First-principles data

TiVSi2 (space group Pmmm) / GGA-PBEsol / volume 13.3 Å³ per atom
ordered Zr0.5Hf0.5Si (space group Pmmm), constrained to the ZrTiSi2 lattice / RPBE (remark: doubtful) / density of states within about 0.2 eV of the Fermi level 0.391 states/eV per atom
Al3Sn (space group C2/m) / PET-OMAD-S (machine-learned potential) / volume 19.2 Å³ per atom
ZrSi2O6 (space group C2), uniaxial strain ε = -2% along [100] / HSE06@PBE / theoretical smallest direct gap 7.088 eV
NiFe (space group Pm-3m) / r²SCAN / net moment 1.89 μB per atom [lab value: Fe0.5Ni0.5 (alloy, Fm-3m): saturation moment per atom 1.56 μB (single crystal, 300 K, disordered, volume magnetization)]
TiVO4 (space group Pnc2), -3% uniaxial strain along [001] / PET-OMat-S (machine-learned potential) / volume 10.3 Å³ per atom
ordered SrZr0.5Ti0.5O3 (space group Pmm2) / GGA-PBEsol (remark: doubtful) / mean electron mass 0.85 electron masses
NbNiCo2 (space group P4/mmm) / r²SCAN (remark: doubtful: it includes the strain energy of another functional's geometry) / energy of formation -0.12 eV per atom
MnFePtNi (space group Pmmm), biaxially strained by +0.5% in the (001) plane / PET-OMat-S (machine-learned potential) / energy relative to the unstrained cell 0.417 meV/atom / mean in-plane stress, positive in tension 0.977 GPa
cubic perovskite SrNbO3 (space group Pm-3m) / GGA-PBEsol / density 5.846 g/cm³ / mean distance to the nearest neighbour 2.176 Å / lattice constant a 4.019 Å / mean distance from the Nb site to its 6 nearest neighbours 2.009 Å [lab value: a = 4.02 Å (cubic perovskite)]
zircon-type YAsO4, uniaxial strain ε = +0.8% along [100] / GGA-PBE / lattice constant c 6.347 Å / density 4.629 g/cm³ / mean distance to the nearest neighbour 1.821 Å / shortest distance from Y to its first shell of neighbours 2.323 Å / longest distance from Y to its first shell of neighbours 2.426 Å / mean transverse strain -0.130 % [lab value: unstrained YAsO4 (chernovite (zircon type), I41/amd): density 4.85 g/cm³; unstrained YAsO4 (tetragonal, I41/amd): c = 6.282 Å]
Cs2NaVO4 (space group P2_1/m) / PBE+U / net moment 0.00 μB per atom
Ca2SbNbO6 (space group P4/mmm) / BLYP / density of states within about 0.2 eV of the Fermi level 0.146 states/eV per atom
ZrWMo2N4 (space group P2/m), +2% biaxial strain in the (010) plane / GGA-PBEsol / lattice constant a 5.075 Å / lattice constant b 2.853 Å / lattice constant c 5.858 Å / density 10.24 g/cm³ / mean distance to the nearest neighbour 2.189 Å / shortest distance from N to its first shell of neighbours 2.156 Å
FePtNi6 (space group P4/mmm), +1.2% shear deformation between [110] and [001] / GGA-PBEsol / mean distance to the nearest neighbour 2.459 Å / shortest distance from Ni to its first shell of neighbours 2.441 Å / longest distance from Ni to its first shell of neighbours 2.573 Å
EuGaAl3 (space group I-4m2), biaxially strained by +1% in the (001) plane / GGA-PBEsol / net moment 1.37 μB per atom
CdCuCo4O8 (space group F-43m) / GGA-PBE / energy of formation -1.00 eV per atom
ordered Hg0.25Zn0.75S0.75Te0.25 (space group Cm) / Stillinger-Weber (force field) / volume 23.1 Å³ per atom
cubic Rb2SnBr6, at 3 gigapascals / HSE06@PBE / theoretical band gap 1.82 eV
NbNi (space group R-3m) / PET-OMat-S (machine-learned potential) / volume 14.9 Å³ per atom
ordered TaSi1.5Ge0.5C2 (space group P3m1) / LAK (remark: doubtful: it includes the strain energy of another functional's geometry) / energy of formation 0.02 eV per atom
ordered Na0.5Li0.5NbO3 (space group R3), at 6 gigapascals / GGA-PBE / mean electron mass 1.66 electron masses
In2AlGaO6 (space group R3), at 3 GPa / HSE06@PBE / theoretical smallest direct gap 3.888 eV
ordered MoS0.5Se1.5 (space group P-3m1), P-3m1 atomic arrangement with 5% mixed pairs / PBE+D3(BJ) / energy of formation -0.76 eV per atom